Computed values

Formula & Symmetry & System & Method & Remark & Result & measured \\
\hline
Si$_{2}$GeSn & Fmm2 & -1% [010] uniaxial strain & GGA-PBE & - & strain energy 0.577 meV atom⁻¹; uniaxial stress σ (positive in tension) -0.696 GPa & - \\
AuAgCd$_{2}$ & Fm$\bar{3}$m & - & GGA-PBEsol & - & mass per unit volume 12.07 g/cm3; mean nearest-neighbour (NN) spacing 2.871 Å; cell parameter a 6.631 Å; mean Cd-site bond distance (CN = 8) 2.871 Å & a = 6.646 Å (Heusler, 24.82 Ag, 25.11 Au, 50.07 at.% Cd) \\
Sr$_{3}$CaF$_{8}$ & Pm$\bar{3}$m & - & DFT-LDA & - & cell volume per atom 14 Å^3/atom & - \\
cubic boron phosphide & - & +1% [111] uniaxial strain & GGA-PBEsol & - & cell parameter a 4.533 Å; mass per unit volume 2.980 g/cm3; mean nearest-neighbour (NN) spacing 1.960 Å; d$_{min}$(P–first shell) 1.960 Å; longest P–X distance (X = first-shell neighbor) 1.972 Å; average strain perpendicular to the loading direction -0.092 % & unstrained BP (sphalerite, F-43m): density 2.9 g/cm³ (low-temperature form); unstrained BP (zincblende, F-43m): a = 4.538 Å (298 K) \\
NaSnSi & P4/nmm & - & PET-MAD-S 1.6 (machine-learned potential) & without LO-TO splitting & highest Γ-point phonon frequency 264 1/cm & - \\
C15 NaPt$_{2}$ & Fd$\bar{3}$m & - & GGA-PBEsol & doubtful & density of states N(E) averaged over approximately E$_{F}$ ± 0.2 eV 0.402 states/eV per atom & - \\
AgCuSn$_{2}$ & P3m1 & - & r2SCAN+SOC & doubtful: it includes the strain energy of another functional's geometry & heat of formation 0.3 eV atom⁻¹ & - \\
NbMo$_{2}$ & P$\bar{3}$m1 & - & GGA-PBE & - & density of states N(E) averaged over approximately E$_{F}$ ± 0.2 eV 0.532 states/eV per atom; mean carrier speed at the Fermi energy 7.753 10⁵ m/s & - \\
fcc metallic lithium & - & - & GGA-PBEsol & - & cell volume per atom 20 Å^3/atom & volume 21.35 Å³/atom (diffraction) \\
InAl$_{3}$As$_{4}$ & R3m & - & HSE06+D3(BJ) & - & theoretical direct band gap 1.819 eV & - \\
L12 scandium trialuminide & - & - & r²SCAN & - & electron-phonon mass enhancement parameter λ 0.201; electron mean free path λ (300 K) 22.71 nm & - \\
zinc-blende GaAs & F-43m & at 4 GPa & GGA-PBE & - & cell volume per atom 22 Å^3/atom & GaAs (F-43m) at ambient pressure: volume 22.59 Å³/atom (diffraction) \\
nickel titanium & P4/nmm & - & r²SCAN & - & cell volume per atom 13 Å^3/atom & TiNi (P21/m): volume 13.64 Å³/atom (diffraction) \\
half-Heusler lithium zinc nitride & - & - & r2SCAN+rVV10 & - & cell volume per atom 10 Å^3/atom & volume 9.67 Å³/atom (diffraction) \\
GaYN$_{2}$ & P$\bar{4}$m2 & - & TPSS & - & hole effective mass (harmonic mean over directions) 1.466 m₀ & - \\
B2 ScAg & Pm-3m & - & GGA-PBEsol & - & incompressibility 92 GPa & - \\
barium antimonate & P$\bar{3}$1m & - & r²SCAN & - & cell volume per atom 16 Å^3/atom & volume 15.59 Å³/atom (294 K, diffraction) \\
rocksalt lead(II) selenide & Fm$\bar{3}$m & ε$_{biax}$ = -1.6% in the (001) plane & GGA-PBEsol & - & mass per unit volume 8.636 g/cm3; mean nearest-neighbour (NN) spacing 3.000 Å; d$_{min}$(Pb–first shell) 3.000 Å; longest Pb–X distance (X = first-shell neighbor) 3.057 Å; relative change in the (001) interplanar spacing 0.263 % & unstrained PbSe (clausthalite, cubic, Fm-3m): density 8.1 g/cm³ (single crystal) \\
RuTaAl$_{2}$ & I4/mmm & - & revPBE & - & density of states N(E) averaged over approximately E$_{F}$ ± 0.2 eV 0.900 states/eV per atom; mean carrier speed at the Fermi energy 4.370 10⁵ m/s & - \\
GaBNP & P3m1 & +1.2% biaxial strain in the (0001) plane & TPSS & - & hole effective mass (harmonic mean over directions) 0.384 m₀; strain energy 3.899 meV atom⁻¹; direction-averaged in-plane stress σ$_{ip}$ (positive for tension) 4.667 GPa & - \\
Zn$_{2}$SeS & P$\bar{4}$m2 & - & AM05 & - & cell volume per atom 21 Å^3/atom & - \\
Hf2VCN2 & P3m1 & - & DFT-LDA & - & density of states N(E) averaged over approximately E$_{F}$ ± 0.2 eV 0.391 states/eV per atom & - \\
wurtzite beryllium telluride & - & - & PBE+D3(BJ) & - & CBM effective mass 0.25 m₀ & - \\
Au2S & Pn-3m & - & HSE & - & theoretical E$_{g}$ 2.5 eV & - \\